DFT results

Within HSE06, AgAlO2 (Pna2_1, orthorhombic) (+1% uniaxial strain parallel to [010]) is found to have a calculated band gap of 2.38 eV. Experimentally, unstrained AgAlO2 (Pna21) has a band gap of 2.8 eV (powder). Within r²SCAN, Mg2Pt4B (Cmmm) (at 3 GPa) is found to have a calculated band gap of 0.00 eV. Al2Se3 (Pna2_1, orthorhombic) (P = 1.5 GPa) was studied in HSE06, where its calculated band gap equals 1.85 eV. Experiment gives Al2Se3 (defect wurtzite, P63mc) at ambient pressure a band gap of 3.1 eV (300 K). Within HSE06, Sc6As4TeS (C2/m, monoclinic) is found to have a calculated band gap of 0.00 eV. Within evGW@r2SCAN, C6H3Cl3 (C2/c, monoclinic) is found to have a calculated band gap of 7.00 eV. SnNi3S4 (P-43m) was studied in r²SCAN, where its calculated band gap equals 0.00 eV. cotunnite-type CaH2 was studied in TPSSh, where its calculated band gap equals 3.99 eV. C4O2Se4 (P2_1/c, monoclinic) was studied in PBEsol+D3(BJ), where its calculated band gap equals 2.48 eV.